Calculations on Eu₃O₄Sr (Pm3̄m) with LDA+U yield a magnetic moment of 2.62 μB/atom.
Calculations on FeCoPtNi (Pmmm) with rev-vdW-DF2 yield a magnetic moment of 1.37 μB/atom. Experiment gives FeCoPtNi (alloy, Fm-3m) a saturation moment per atom of 1.452 μB (50 K, isothermal magnetization).
Calculations on CdMnSeTe (P3m1) (on the lattice of CdZnSeTe) with DFT-PBEsol yield a magnetic moment of 1.25 μB/atom.
Calculations on CuFeH₆K₂ (P4/mmm) with DFT-PBEsol yield a magnetic moment of 0.17 μB/atom.
With DFT-r2SCAN, we obtain for Co3Ni3Cd2C2 (P4mm) a magnetic moment of 0.44 μB/atom.
With PBE+U, we obtain for F₄Mg₂NiO (Cmc2₁) a magnetic moment of 0.25 μB/atom.
With DFT-r2SCAN, we obtain for an isolated sheet of Bi₂MnSe₄ a magnetic moment of 0.71 μB/atom.
With DFT-PBEsol, we obtain for AgCoFePb (F4̄3m) (at 3 gigapascals) a magnetic moment of 1.06 μB/atom.
Calculations on CoNaO₂ (Pmmn) with optB86b-vdW+U yield a magnetic moment of 1.00 μB/atom.
Calculations on Cd₂Mn₂SeTe₃ (P3m1) (uniaxial ε_[11̄00] = +1.5%, ε_⊥ = 0) with DFT-PBE yield a magnetic moment of 1.22 μB/atom.
Calculations on CaCrLa₂O₆ (R3̄) with DFT-PBEsol yield a magnetic moment of 0.20 μB/atom.
Calculations on CoFe₂Ga (Fm3̄m) with DFT-PBEsol yield a magnetic moment of 1.40 μB/atom. In the lab, it shows a saturation moment per atom of 1.27 μB (L2_1).
With DFT-PBEsol, we obtain for an isolated sheet of Se₂V (+0.8% in-plane biaxial strain) (remark: not the ground state; doubtful) a magnetic moment of 0.10 μB/atom.
With DFT-r2SCAN, we obtain for Mo₂O₈TiV (Pmmm) (remark: doubtful: the cell isn't fully relaxed) a magnetic moment of 0.22 μB/atom.
With DFT-r2SCAN, we obtain for ErTaO4 (I-4m2) a magnetic moment of 0.50 μB/atom.
With DFT-PBE, we obtain for O₄RuTi (Pmn2₁) (-1.5% strain applied along the [001] axis) a magnetic moment of 0.02 μB/atom.